Calculated properties

Fe2GeO4 (Fd-3m)
functional: r²SCAN+rVV10
cell volume per atom: 10.4 Å³/atom
experimental value: volume = 10.63 Å³/atom (diffraction)

lithium orthozirconate (Li4ZrO4) (P-43m, cubic)
functional: r²SCANh
theoretical VBM–CBM gap: 6.63 eV

V2SbP (Cmcm, orthorhombic), double counting: fixed, kelvin: 600
functional: PBEsol+DMFT at 600 K with a fixed double counting, paramagnetic
band gap of the paramagnetic state from DMFT: 0.0 eV
mass renormalisation factor within DMFT: 1.7
γ_DMFT per f.u.: 18.7 mJ/(mol K²)
maximum persistent local magnetic moment along one axis in the paramagnetic state (DMFT): 0.7 μB
maximum root-mean-square z component of the instantaneous local moment in DMFT: 2.04 μB

lithium orthotantalate (Li3TaO4) (P4/mmm, tetragonal)
functional: r2SCAN
D_calc: 5.00 g/cm³
formation energy ΔEcp relative to the most competing phases: 232 meV/atom
E_coh: 5.48 eV atom⁻¹

Na3Mn2O5 (C2/m, monoclinic)
functional: r²SCAN+U
theoretical minimum vertical gap between the valence and conduction bands: 1.38 eV

CuAuS4 (P2_1/m, monoclinic)
functional: r²SCAN+rVV10
cell volume per atom: 19.1 Å³/atom

KCoF4 (Cmc2_1, orthorhombic)
functional: r²SCAN+U
maximum atomic magnetic moment μ_max: 3.06 μB
saturation magnetic polarisation Js: 0.00 T
energy gain of the FM state over the most stable alternative spin configuration: -80 meV per magnetic atom

SbCNCl6 (I4, tetragonal)
functional: optB86b-vdW
theoretical VBM–CBM gap: 1.79 eV

UNiC2 (P4/nmm, tetragonal)
functional: r2SCAN
cell volume per atom: 11.2 Å³/atom

barium thioaluminate (BaAl2S4) (Ama2, orthorhombic)
functional: r2SCAN
magnetic moment per atom: 0.00 Bohr magnetons per atom

PaO2Cl (P6_3/mmc, hexagonal)
functional: r²SCAN+rVV10
D_calc: 7.35 g/cm³
E_coh: 6.83 eV atom⁻¹

Na2CuCl4 (C2/m, monoclinic)
functional: r2SCAN
maximum atomic magnetic moment μ_max: 0.59 μB
saturation magnetic polarisation Js: 0.00 T
energy gain of the FM state over the most stable alternative spin configuration: -1 meV per magnetic atom

LiLuW2O8 (P2/c, monoclinic)
functional: HSE06
formation energy ΔEcp relative to the most competing phases: 33 meV/atom

NaBa3CoVO8 (P3m1)
functional: r2SCAN
D_calc: 5.05 g/cm³
formation energy ΔEcp relative to the most competing phases: 3 meV/atom
E_coh: 5.36 eV atom⁻¹

YbMnS2 (R-3m, rhombohedral)
functional: r2SCAN
magnetic moment per atom: 1.25 Bohr magnetons per atom

La2IrPtAs2 (P-3m1, trigonal)
functional: r2SCAN
shear modulus: 33 GPa
Young's modulus of elasticity: 90 GPa

LiAc2FeO6 (Fm-3m, cubic)
functional: r²SCAN+U
maximum atomic magnetic moment μ_max: 2.67 μB
saturation magnetic polarisation Js: 0.00 T
energy gain of the FM state over the most stable alternative spin configuration: -12 meV per magnetic atom

K4CuO2I2 (Ibam, orthorhombic)
functional: r²SCAN+rVV10
cell volume per atom: 28.7 Å³/atom

CaBe2Se3 (Cmc21)
functional: r²SCAN+rVV10
D_calc: 3.84 g/cm³
formation energy ΔEcp relative to the most competing phases: 137 meV/atom
E_coh: 4.29 eV atom⁻¹

LaPd2O4 (I4_1/a, tetragonal)
functional: PBE
formation enthalpy: -1.58 eV atom⁻¹

Cs2InGaBr6 (Fm-3m, cubic)
functional: r²SCAN+rVV10
theoretical minimum vertical gap between the valence and conduction bands: 1.74 eV

MgMnO2 (P4/mmm, tetragonal)
functional: r²SCAN+U
magnetic moment per atom: 0.00 Bohr magnetons per atom

BaCo2Ga6Al3 (P6/mmm, hexagonal)
functional: r2SCAN
D_calc: 6.04 g/cm³
formation energy ΔEcp relative to the most competing phases: 23 meV/atom
E_coh: 3.66 eV atom⁻¹
N(EF): 0.12 per eV per atom

Nb9O18I10 (C2/m, monoclinic)
functional: r²SCAN+rVV10
theoretical VBM–CBM gap: 0.00 eV

NdFe2SiC (Cmcm)
functional: PBE
shear modulus: 58 GPa
Young's modulus of elasticity: 153 GPa

Rb2MgMnF6 (Fm-3m, cubic)
functional: r2SCAN
magnetic moment per atom: 0.00 Bohr magnetons per atom

HfMo2Te2O12 (P-42_1c, tetragonal)
functional: r2SCAN
cell volume per atom: 14.0 Å³/atom

thulium(III) telluride (Tm2Te3) (R-3m, rhombohedral), no spin
functional: r²SCAN+rVV10
bulk modulus B0: 28 GPa

Na2CrTcO6 (P2_1/c, monoclinic)
functional: r²SCAN+U
cell volume per atom: 10.5 Å³/atom

Cr2BPS6 (R3, rhombohedral)
functional: PBE
cell volume per atom: 20.5 Å³/atom

Sc4Fe2AlSi3 (Cm)
functional: r2SCAN
magnetic moment per atom: 0.02 Bohr magnetons per atom

La3HgN (Pm-3m, cubic)
functional: r2SCAN
formation enthalpy: -0.91 eV atom⁻¹